Calculations on monoclinic Hf$_2$Zr$_2$Se$_5$Te$_3$ in #6 with r2SCAN+D3(BJ) yield a volume per atom of 27.7 Å^3/atom. Calculations on YCu5Sb in P4/mmm with DFT-PBEsol yield a volume per atom of 16.7 Å^3/atom. Calculations on cubic CoPtGe in #216 with DFT-HSE06 (remark: doubtful: a missing or small moment may come from starting with too little spin, or none) yield a volume per atom of 14.6 Å^3/atom. Calculations on TlBiS2 in R-3m (at 0.5 GPa) with DFT (LDA) yield a volume per atom of 25.1 Å^3/atom. Measurements on TlBiS2 (R-3m) at ambient pressure find a volume of 26.59 Å³/atom (295 K, diffraction). With rVV10, we obtain for CoTeI in Pmmn (+1.6% uniaxial strain along [100]) a volume per atom of 27.2 Å^3/atom. Calculations on hexagonal Zr$_6$PdSi$_2$ in #189 with rev-vdW-DF2 yield a volume per atom of 20.0 Å^3/atom. With DFT-PBEsol, we obtain for Cs4AuCuAs2 in C2/m (-1.5% uniaxial strain along [100]) a volume per atom of 33.9 Å^3/atom. Calculations on tetragonal GdCuMnGe$_2$ in #119 with DFT-r2SCAN yield a volume per atom of 17.6 Å^3/atom. Calculations on hexagonal NbPdS$_2$ in #187 with AM05 yield a volume per atom of 17.3 Å^3/atom. Calculations on ilmenite magnesium metastannate with rigid-ion Morse (force field) yield a volume per atom of 11.5 Å^3/atom. Calculations on tetragonal CdPt$_5$Sb in #123 with optB86b-vdW yield a volume per atom of 17.6 Å^3/atom. Calculations on orthorhombic yttrium indium oxide with MACE-MPA-0 (machine-learned potential) yield a volume per atom of 13.4 Å^3/atom. Experimentally, YInO3 (P63cm) has a volume of 13.86 Å³/atom (diffraction). Calculations on tetragonal ordered MgTe$_{0.5}$S$_{0.5}$ in #115 with AM05 yield a volume per atom of 27.8 Å^3/atom. Calculations on orthorhombic Hg$_2$Al in #65 with DFT-PBEsol yield a volume per atom of 21.1 Å^3/atom. With DFT-HSE06, we obtain for orthorhombic CsRbLi$_4$P$_2$ in #25 a volume per atom of 24.2 Å^3/atom. With rVV10, we obtain for monoclinic AgAuS$_2$ in #12 (+2% uniaxial strain along [100]) a volume per atom of 21.6 Å^3/atom. With PET-MAD-S 1.6 (machine-learned potential), we obtain for tetragonal In$_2$GaAl$_2$Sb$_5$ in #119 a volume per atom of 31.5 Å^3/atom. Calculations on hexagonal ordered TiSb$_{0.5}$P$_{0.5}$ in #194 with rSCAN yield a volume per atom of 17.9 Å^3/atom. With DFT-r2SCAN, we obtain for orthorhombic La$_2$Co$_4$Ge$_3$As in #38 a volume per atom of 17.2 Å^3/atom. Calculations on rutile-type iridium dioxide (+2% uniaxial strain along [100]) with DFT-HSE06 yield a volume per atom of 10.5 Å^3/atom. Measurements on unstrained IrO2 (P42/mnm) find a volume of 10.68 Å³/atom (diffraction). Calculations on tetragonal Nb$_2$IrZn in #123 with DFT-PBEsol yield a volume per atom of 15.6 Å^3/atom. With r2SCAN+SOC, we obtain for hexagonal Zr$_2$InN in #194 (-1.5% biaxial strain in the (0001) plane) a volume per atom of 17.2 Å^3/atom. Calculations on Fe3IrN in Pm-3m with DFT-PBEsol yield a volume per atom of 10.6 Å^3/atom. Calculations on Nb7Pt in P4/mmm with DFT-PBEsol yield a volume per atom of 17.2 Å^3/atom.